Computed values

We ran DFT (LDA) on alpha-quartz GeO2 [P3121] (+2.4% biaxial strain in the (0001) plane) and found that its energy difference ΔE with respect to the unstrained lattice is 2.724 meV atom⁻¹ and its mean in-plane stress σ_∥ (positive = tensile) is 1.590 GPa. We ran PET-OMat-S (machine-learned potential) on NaLuS2 [R-3m, No. 166] (sheared by +2.4% between the [1-100] and [11-20] axes) (remark: without LO-TO splitting) and found that its highest phonon wavenumber at q = 0 (without LO–TO splitting) is 278 1/cm. We ran WC on Ni9Al2Ge [P-3m1] and found that its largest single-site spin moment (m_max) is 0.000 μB. We ran PET-OMat-S (machine-learned potential) on L10 VIr ((001) plane strained biaxially by +0.75%) and found that its V/N is 14 Å³/atom. In the lab, unstrained VIr (P4/mmm) shows a volume of 13.79 Å³/atom (diffraction). When ScCu2AlO4 [P-3m1, No. 164] is calculated with SCAN (remark: doubtful), the hole effective mass (harmonic mean over directions) is 1.273 m_0. When Co3Ag2Cu [P3m1, No. 156] is calculated with MACE-MPA-0 (machine-learned potential), the wavenumber of the lowest-lying optical phonon at the Brillouin zone centre (negative if imaginary) is 22.62 1/cm. We ran r²SCAN+rVV10 on hexagonal ReB2 (remark: doubtful: it includes the strain energy of another functional's geometry) and found that its E_form is -0.4 eV/atom. When hcp In [P6_3/mmc, No. 194] is calculated with DFT-PBE, the wavenumber of the lowest-lying optical phonon at the Brillouin zone centre (negative if imaginary) is 30.80 1/cm. We ran RPBE on Li2AgSn [F-43m] (remark: without LO-TO splitting) and found that its highest phonon wavenumber at q = 0 (without LO–TO splitting) is 327 1/cm. When WSnS3Te [P-6m2, No. 187] is calculated with DFT (LDA) (remark: doubtful: it includes the strain energy of another functional's geometry), the E_form is -0.5 eV/atom. We ran MACE-MPA-0 (machine-learned potential) on PdPtS2 [P-3m1, No. 164] and found that its V/N is 17 Å³/atom. When TiRu2NbO8 [Cmmm] is calculated with DFT-PBEsol (remark: doubtful), the V/N is 11 Å³/atom. We ran DFT (LDA) on GaBNP [P-6m2, No. 187] and found that its E_form is -0.1 eV/atom. When Sn3Si4Ge7 [R3m, No. 160] (R3m site ordering, fraction of unlike pairs = 14%) is calculated with r²SCAN+rVV10 (remark: doubtful: it includes the strain energy of another functional's geometry), the E_form is 0.1 eV/atom. When ordered Mo3Al0.5Ga0.5 [Pm-3, No. 200] is calculated with PET-MAD-S 1.6 (machine-learned potential), the incompressibility is 183 GPa. We ran MACE-MPA-0 (machine-learned potential) on Li2TaNbO6 [R-3] and found that its polycrystalline shear modulus in the Voigt-Reuss-Hill approximation is 95.41 GPa, its VRH-averaged elastic modulus E is 233.7 GPa, its C11 is 266.2 GPa, its C12 is 56.10 GPa, its C13 is 94.56 GPa and its C33 is 250.2 GPa. When Mo2S2SeTe [P3m1] is calculated with GW (G₀W₀@PBE) (remark: doubtful), the calculated E_gap is 0.7 eV. When SrZnAl2As [P3m1] is calculated with DFT-r2SCAN, the E_form is -0.4 eV/atom. When Hf3Ti3PtAl2 [Amm2, No. 38] is calculated with MACE-MPA-0 (machine-learned potential), the polycrystalline shear modulus in the Voigt-Reuss-Hill approximation is 50.46 GPa and the VRH-averaged elastic modulus E is 134.2 GPa. We ran EAM (force field) on Fe2PtPdNi4 [Pmmm, No. 47] and found that its polycrystalline shear modulus in the Voigt-Reuss-Hill approximation is 52.28 GPa and its VRH-averaged elastic modulus E is 142.0 GPa. We ran DFT-HSE06 on PbVO3 [P4mm] (spins alternating (001) planes) and found that its net magnetization is 0.0 μ_B/atom. We ran SevenNet-l3i5 (machine-learned potential) on ZnSiAsSb [R3m, No. 160] and found that its V/N is 25 Å³/atom. We ran DFT-PBEsol on ordered K3Ta0.5Nb0.5Se8 [C2, No. 5] and found that its calculated E_gap is 0.5 eV. We ran DFT-PBEsol on LiBiO3 [R3c, No. 161] and found that its wavenumber of the lowest-lying optical phonon at the Brillouin zone centre (negative if imaginary) is 154.0 1/cm. We ran DFT-PBEsol on RuNi [P4/mmm, No. 123] and found that its wavenumber of the lowest-lying optical phonon at the Brillouin zone centre (negative if imaginary) is 184.6 1/cm. We ran DFT (LDA) on CeIr5 [P6/mmm, No. 191] (under 20 GPa pressure) and found that its near-Fermi-level density of states (DOS, window half-width ≈ 0.2 eV) is 1.159 states/eV per atom. We ran PBE+D3(BJ) on ordered BiSbSe0.5Te2.5 [Cm, No. 8] and found that its mean bond length between the Bi site and its 6 nearest neighbours is 3.114 Å. We ran DFT-PBEsol on GaAl2P2As [Imm2] and found that its E_form is -0.5 eV/atom. We ran DFT-r2SCAN on Ta2NbN3 [P63/mmc] and found that its near-Fermi-level density of states (DOS, window half-width ≈ 0.4 eV) is 0.251 states/eV per atom. We ran DFT-r2SCAN on Pt2Mo-type VNi2 [Immm] (+2% uniaxial strain along [100]) and found that its V/N is 11 Å³/atom. Measurements on unstrained VNi2 (Immm) find a volume of 11.57 Å³/atom (diffraction). When AgCuZrS3 [Cmcm, No. 63] is calculated with DFT-PBE, the V/N is 19 Å³/atom. We ran PBEsol+D3 on zinc-blende InAs [F-43m] (-3% biaxial strain in the (001) plane) and found that its V/N is 27 Å³/atom. As measured, unstrained InAs (F-43m) has a volume of 27.79 Å³/atom (diffraction).